Simulation summary

HSEsol gives orthorhombic ordered PbSe₀.₅Te₀.₅ [Pmn2₁] (using the Sn₂SeTe cell parameters) a theoretical smallest direct gap of 0.456 eV. In the lab, unstrained PbSe0.5Te0.5 (alloy, Fm-3m) shows a band gap of 0.3 eV (300 K, optical gap).

r2SCAN meta-GGA gives tetragonal VNi₆Si [P4/mmm] (uniaxial strain ∥ [100]: +0.8%) a volume of 10.7 Å³/atom.

BLYP predicts that monoclinic Au₂CdGeS₃Se [Cm] (remark: doubtful: it includes the strain energy of another functional's geometry) has a formation energy of -0.18 eV/atom.

MACE-MPA-0 (machine-learned potential) gives orthorhombic Ta₃W₂Ni [Cmmm] a lowest optical phonon at the zone centre (negative if imaginary) of 75.73 cm⁻¹.

HSE06 hybrid DFT predicts that tetragonal Ca₄AsSe₂Cl [I4/mmm] has a formation energy of -2.01 eV/atom.

RPA@r²SCAN predicts that tetragonal MoInOF₂ [P4/mmm] has a formation energy of -1.58 eV/atom.

r²SCAN+rVV10 gives monoclinic ZrNi₃Ge₂Si₂ [Pm] a volume of 14.1 Å³/atom.

r2SCAN meta-GGA gives PbZn3SSe3 [P3m1] a volume of 25.1 Å³/atom.